Simulation summary

r2SCAN meta-GGA gives monoclinic Al5 Cu1 (space group No. 12) an electronic DOS in a window of about ±0.2 eV centered on the Fermi energy of 0.356 states/eV per atom, a polycrystalline shear modulus in the Voigt-Reuss-Hill approximation of 44.49 GPa, an E$_{Hill}$ of 116.4 GPa, a Poisson's ratio (Hill) of 0.309, a polycrystalline longitudinal sound velocity of 6.651 km/s and a transverse elastic wave velocity in the polycrystal of 3.498 km/s.
SCAN gives cubic perovskite BaSiO$_3$ (space group No. 221) a cell volume per atom of 10.9 Å³/atom.
r2SCAN meta-GGA gives In4AlAs4Sb (space group R3m) a heat of formation of -0.38 eV/atom.
In the lab, Sr3PbO (Pm-3m) shows a volume of 27.32 Å³/atom (diffraction). rSCAN predicts that antiperovskite Sr$_3$PbO (space group No. 221) has a cell volume per atom of 27.7 Å³/atom.
PET-OMAD-S (machine-learned potential) gives tetragonal Al1 As4 B1 Ga1 In1 (space group No. 82) a cell volume per atom of 21.3 Å³/atom.
HSE06 hybrid DFT gives tetragonal Cu3 Sn1 (space group No. 139) (on the lattice of Cu3Ge) an electronic DOS in a window of about ±0.2 eV centered on the Fermi energy of 0.161 states/eV per atom and a Fermi-surface average of v$_F$ of 12.65 10⁵ m/s.
PET-OMAD-S (machine-learned potential) predicts that rhombohedral Br6 In1 Rb2 Sc1 (space group No. 148) has a heat of formation of -1.65 eV/atom.
Experimentally, Ba2ScTaO6 (Fm-3m) has a band gap of 4.66 eV (powder, diffuse reflectance). DD-r²SCANH gives cubic double perovskite Ba$_2$ScTaO$_6$ a computed VBM–CBM gap of 5.54 eV.
DFT-LDA predicts that orthorhombic Ga2 In2 Lu1 N5 (space group No. 44) has a cell volume per atom of 13.6 Å³/atom.
PET-MAD-S 1.6 (machine-learned potential) gives cubic Pd1 Sn1 Ti6 (space group No. 200) a bulk elastic modulus of 117 GPa.
HSE06 hybrid DFT predicts that YZn5 (space group F-43m) has an electronic DOS in a window of about ±0.2 eV centered on the Fermi energy of 0.282 states/eV per atom.
DFT (PBEsol) predicts that hexagonal Hf1 Ni1 P1 (space group No. 187) has a cell volume per atom of 14.1 Å³/atom.
PET-OMat-S (machine-learned potential) predicts that trigonal Co2 Ni1 Sn2 (space group No. 156) has a heat of formation of -0.02 eV/atom.
HSE06 hybrid DFT predicts that tetragonal Cu1 Li1 S4 Sc2 (space group No. 121) (on the lattice of LiCuSc2Se4) has a computed VBM–CBM gap of 2.81 eV.
HSE06 hybrid DFT gives orthorhombic Cu1 Mg1 O2 (space group No. 67) (+1.5% uniaxial strain along [010]) a cell volume per atom of 9.5 Å³/atom.
PET-OMAD-S (machine-learned potential) gives AlIn5As6 (space group P-31m) a transverse elastic wave velocity in the polycrystal of 1.573 km/s and a θ$_D$^el of 188.1 K.